With vdW-DF2, we obtain for Cd2SnPb3Se6 [#164] a calculated E_g (direct) of 0.443 eV. Calculations on Na3ReH6 [Fm-3m] with SCAN (remark: doubtful: it includes the strain energy of another functional's geometry) yield a formation enthalpy of -0.07 eV per atom. With r2SCAN+D3(BJ), we obtain for Mo3Nb2Se10 [#8] (at a pressure of 3 GPa) a maximum distance from Mo to its first-shell neighbors of 2.543 Å and a ΔV/V_0 of -5.470 %. Calculations on TaNb3P4 [Cm] with r²SCAN yield a cell length a of 11.92 Å, a unit-cell edge length b of 3.330 Å, a length of lattice vector c of 6.672 Å, a density of 7.622 g/cc, a mean NN distance of 2.535 Å and a conventional unit-cell parameter β of 106.3 deg. Calculations on SnFe2 [#164] with PBEsol+DMFT yield a largest lasting magnetic moment of any d shell in the paramagnetic regime of 2.448 μ_B and a largest unscreened (instantaneous) d-shell local moment of 2.666 μ_B. Calculations on Li6PO5I [#216] with HSE06 yield a volume of 11.4 Å³/atom. With PBEsol, we obtain for KVCl6 [F-43m] (remark: without LO-TO splitting) a highest Γ-point phonon frequency of 344 cm-1. Calculations on CaBeO2 [#122] (+0.5% (001) biaxial strain) with HSE06 yield a calculated E_g (direct) of 6.657 eV, a median optical transition energy of 11.92 eV, an energy difference ΔE with respect to the unstrained lattice of 0.342 meV atom⁻¹ and a mean in-plane normal stress in the tension-positive convention of 1.093 GPa. With PET-OMat-S (machine-learned potential), we obtain for In2Si2O7 [#11] (under uniaxial strain of -0.75% in the [100] direction) a volume of 12.3 Å³/atom. In the lab, unstrained In2Si2O7 (C2/m) shows a volume of 11.89 Å³/atom (300 K, diffraction). With HSE06, we obtain for Nb2BaO6 [#51] a calculated E_g (direct) of 3.838 eV. Experimentally, Nb2BaO6 (C2221) has a band gap of 3.77 eV (powder, diffuse reflectance). Calculations on ZnHg3Se3Te [#6] with PBEsol yield a calculated E_gap of 0.00 eV. Calculations on Pb4Se3Te [#160] with GW (G0W0@r2SCAN) yield a calculated E_g (direct) of 1.797 eV. Calculations on CuC4N6 [P42/mnm] (on the lattice of MnC4N6) with PBEsol+SOC yield a maximum spin magnetic moment on a single atom of 0.623 μ_B and a highest atom-resolved orbital moment m_L in absolute value of 0.034 μ_B. In experiments on unstrained CuC4N6 (Pnnm), the ordered moment is 1.05 μB (powder, for Cu). With HSE06, we obtain for Ti2ZrHfAs2 [#107] a mean density of states in a window of roughly ±0.4 eV centred on E_F of 0.415 states/eV per atom. Calculations on CoTlF3 [#123] with SCAN yield a maximum spin magnetic moment on a single atom of 2.762 μ_B. Calculations on Al8Pt4RhIr [#10] with rev-vdW-DF2 yield a formation enthalpy of -1.00 eV per atom. With r²SCAN, we obtain for TiMgN2 [#141] a cell length a of 4.239 Å, a length of lattice vector c of 8.629 Å, a density of 4.292 g/cc and a mean NN distance of 2.071 Å. With r²SCAN, we obtain for NaScAg2Cl6 [R3] (at 6 GPa) a calculated E_gap of 3.25 eV. Calculations on a freestanding sheet of Sn2HfSe6 (fixed HfSn2S6 cell) with r²SCAN yield a calculated E_g (direct) of 1.235 eV. With PBEsol, we obtain for ZnS [#186] a volume of 19.2 Å³/atom. When ZnS (4-layer polytype, P63mc) is measured, the volume is 19.81 Å³/atom (diffraction). With r²SCAN, we obtain for HgSn4PbSe6 [#10] a calculated E_gap of 0.00 eV. Calculations on InAlCu4S6 [#8] with PBEsol yield a volume of 18.5 Å³/atom. With PBEsol, we obtain for In2Ba3O6 [#139] (-2.4% (001) biaxial strain, out-of-plane dimension fixed) an optical absorption threshold at 10 per micron of 3.749 eV, a n(589 nm) of 2.195, an extinction coefficient at 589 nm of 0.369, a n(193 nm) of 2.422 and an extinction coefficient at 193 nm of 1.128. Calculations on Mg2STe [#122] with PET-MAD-S 1.6+D3(BJ) (machine-learned potential) yield a C44 of 24.05 GPa, a Voigt-Reuss-Hill Poisson ratio ν_VRH of 0.345, a polycrystalline P-wave velocity of 4.662 km s⁻¹, a polycrystalline transverse sound velocity of 2.269 km s⁻¹ and a Debye temperature (elastic) of 252.5 K.